Computed values

compound, symmetry, case, theory, remark, mean electron effective mass [electron masses], lab value
ordered In₀.₇₅Al₀.₂₅P₀.₇₅As₀.₂₅, P3m1, "uniaxial ε_[0001] = +1.5%, ε⊥ = 0", GLLB-SC, -, 0.09, -
ordered In₀.₅Ga₀.₅P, P4̄m2, -, LDA, -, 0.07, "In0.5Ga0.5P (alloy, F-43m): electron mass = 0.092 m_e (film, optically detected cyclotron resonance)"
monoclinic WO3, P21/c, +1.8% shear strain between [100] and [010], PBE, doubtful: the cell may not be fully relaxed, 0.39, "unstrained WO3 (P21/c): electron mass = 0.9 m_e (298 K, approximate value)"
perovskite potassium zinc fluoride, -, "uniaxial ε_[001] = -2.25%, ε⊥ = 0", PBEsol, -, 0.44, -